1. Ge2Sb2Te5 [Cm], (001)-plane biaxial strain: +2%: PBE average in-plane stress (tensile positive) 1.444 GPa
2. Co2PtNiSi4 [Pm]: r²SCAN avg. NN distance at the Co site (10 neighbors) 2.477 Å
3. Ga2PAs [P3m1], (0001)-plane biaxial strain: +1.5%: r²SCAN a-axis length 3.989 Å, unit-cell parameter c 19.13 Å, ρ 4.636 g/cm3, nearest-neighbor distance averaged over all atoms 2.400 Å, minimum distance from Ga to its nearest neighbors 2.361 Å, longest Ga bond length in the first coordination shell 2.454 Å
4. CoPd3Ni2Si3 [I-4m2], at p = 6 GPa: r²SCAN volume 13.8 Å³/atom
5. Pd4GeSi3 [R3]: PBEsol DOS near EF (about ±0.2 eV) 0.307 states/eV per atom
6. AlB2N3 [C2/m]: rev-vdW-DF2 conduction-band effective mass 0.64 m_0
7. Ga2AlAs3 [P3m1], (0001)-plane biaxial strain: +3%: PBE0 theoretical band gap 1.50 eV
8. α-CsPbI3 [Pm-3m], at 0.5 GPa: PBEsol a-axis length 6.205 Å, ρ 5.010 g/cm3, nearest-neighbor distance averaged over all atoms 3.360 Å, minimum distance from Pb to its nearest neighbors 3.103 Å, longest Pb bond length in the first coordination shell 3.103 Å, relative volume change -2.674 %; vs lab value: CsPbI3 (cubic perovskite, Pm-3m) at ambient pressure: a = 6.289 Å
9. TiPdGe [P-62m]: PBE volume 15.9 Å³/atom; vs lab value: volume = 15.52 Å³/atom (293 K, diffraction)
10. CoCrGe2 [P2_1], [001] axis strained uniaxially by -2%: PBE longest Co bond length in the first coordination shell 2.978 Å, ⟨ε⊥⟩ 0.636 %
11. Ru3Co [Pmm2]: PET-OMat-S (machine-learned potential) volume 13.0 Å³/atom
12. wurtzite CuI: HSE06 theoretical lowest direct bandgap 2.737 eV; vs lab value: CuI (γ, zincblende, F-43m): band gap = 3.12 eV (0 K, direct)
13. LiHgCl3 [Pm-3m]: PBE DOS near EF (about ±0.2 eV) 0.076 states/eV per atom
14. LuInGa2O6 [P-3m1], -2% biaxial strain in the (0001) plane: PBEsol volume 11.4 Å³/atom
15. Ti4In2CO [P-3m1]: PBEsol theoretical band gap 0.00 eV
16. In2GeSiO7 [Cm], +2% biaxial strain parallel to (001), zero out-of-plane strain: HSE06@PBE theoretical lowest direct bandgap 3.948 eV